With LDA, we obtain for NbPbF₆ [Fm3̄m, #225] (remark: without LO-TO splitting) a maximum zone-center phonon frequency (no LO-TO splitting) of 629 cm^-1.

With PET-OMat-S (machine-learned potential), we obtain for BiSn₂Ag₆Pd₃ [P3m1, #156] (remark: without LO-TO splitting) a maximum zone-center phonon frequency (no LO-TO splitting) of 168 cm^-1.

With MACE-MPA-0 (machine-learned potential), we obtain for CdMoHf₂ [P4/mmm, #123] (remark: without LO-TO splitting) a maximum zone-center phonon frequency (no LO-TO splitting) of 171 cm^-1.

With rev-vdW-DF2, we obtain for ordered GaSe₀.₅S₀.₅ [P6̄m2, #187] (remark: without LO-TO splitting) a maximum zone-center phonon frequency (no LO-TO splitting) of 335 cm^-1. Experimentally, GaSe0.5S0.5 (alloy, layered hexagonal, P63/mmc) has a highest zone-centre phonon of 340 cm⁻¹ (Raman spectroscopy).

With MEAM (force field), we obtain for ZrCu [Pm3̄m, #221] (+4.5% strain along [111], no Poisson relaxation) (remark: without LO-TO splitting) a maximum zone-center phonon frequency (no LO-TO splitting) of 180 cm^-1.

Calculations on BiPd₂Te [P6̄m2, #187] with PBEsol (remark: without LO-TO splitting) yield a maximum zone-center phonon frequency (no LO-TO splitting) of 186 cm^-1.

With SevenNet-0 (machine-learned potential), we obtain for Ga₆As₃Sb₂Bi [C2/m, #12] (remark: without LO-TO splitting) a maximum zone-center phonon frequency (no LO-TO splitting) of 145 cm^-1.

With SevenNet-l3i5 (machine-learned potential), we obtain for PdFe₅Cr [R3m, #160] (remark: without LO-TO splitting) a maximum zone-center phonon frequency (no LO-TO splitting) of 433 cm^-1.